DFT results

formula & symmetry & system & method & remark & calculated band gap Eg [eV] & experiment \\
\hline
AlGaS₃ & C2/m, No. 12 & (010) surface, t_film = 7.2 Å & HSE06@PBE & - & 2.11 & - \\
Pb4S3Se & R-3m & - & HSE06 & - & 0.96 & - \\
MgZnO2 & P-4m2 & - & HSE06 & - & 3.56 & Mg0.5Zn0.5O (alloy): band gap 4.5 eV (film, metastable solid solution) \\
AuHf₂ & - & thin (001)-oriented layer, t ≈ 12 Å, outermost Hf atoms replaced with Zr & LDA & - & 0.00 & - \\
CoFeCaP₂ & I-4m2, No. 119 & (100) surface, t_film = 5.7 Å & PBE+D2 & doubtful & 0.00 & - \\
Al₂AgTi & P4/mmm, No. 123 & - & WC & - & 0.00 & - \\
ZnHgCdTe₃ & Cm, No. 8 & - & HSE06@PBE & - & 0.87 & - \\
InGaS2 & Pmn21 & - & PBEsol & - & 1.32 & - \\
C3Si & R3m & (11-20) surface, 7.1 Å film & PBE & - & 0.00 & - \\
ZrMgLi₂O₄ & I-4m2, No. 119 & (100) surface, t_film = 4.2 Å & r2SCAN+D3(BJ)-ATM & - & 4.37 & - \\
orthorhombic zinc germanium nitride & Pna2₁, No. 33 & (100) surface, t_film = 13.6 Å & LDA & - & 1.13 & bulk ZnGeN2 (Pna21): band gap 3.4 eV (photoluminescence) \\
Fe2CoPt2MnNi2 & C2/m & - & r2SCAN & - & 0.00 & - \\
L12 Zn₃Ti & Pm-3m, No. 221 & (111) surface, t_film = 13.4 Å & optB86b-vdW & - & 0.00 & - \\
iridium & - & (110) surface, t_film = 8.2 Å & LDA & - & 0.00 & bulk Ir (fcc, Fm-3m): band gap 0 eV (a metal, no gap) \\
Nb₂AsP & Imm2, No. 44 & (010) surface, t_film = 15.3 Å & WC & - & 0.00 & - \\
Sb2SeS2 & - & sheet & PBE & - & 0.70 & - \\
hafnium phosphide & Fm-3m, No. 225 & - & PBEsol & - & 0.00 & - \\
SnSSe & P2/m, No. 10 & 2D sheet, number of layers: 1 & GLLB-SC & - & 1.65 & SnSSe (alloy, P-3m1): band gap 1.59 eV (nanostructure, diffuse reflectance) \\
silicon nitride & - & thin (0001)-oriented layer, t ≈ 7 Å, outermost N atoms replaced with Sb & HSE06@PBE & - & 2.32 & - \\
cadmium selenide & - & thin (110)-oriented layer, ≈9-Å-thick layer & r2SCAN & - & 1.78 & - \\
RuTi₂CN₂ & Imm2, No. 44 & - & r2SCAN & - & 0.00 & - \\
AlInN₂ & P3m1, No. 156 & - & PBE+D3(BJ) & - & 0.98 & Al0.5In0.5N (alloy, wurtzite, P63mc): optical gap 2.56 eV (film, sputtered on sapphire, degenerate n-type 10^20-10^21 cm-3, Burstein-Moss shifted) \\
NiCo₂Si₆ & I4/mmm, No. 139 & - & r2SCAN & - & 0.00 & - \\
D019 Co₃Nb & - & (0001) surface, t_film = 4.1 Å & PBEsol & - & 0.00 & - \\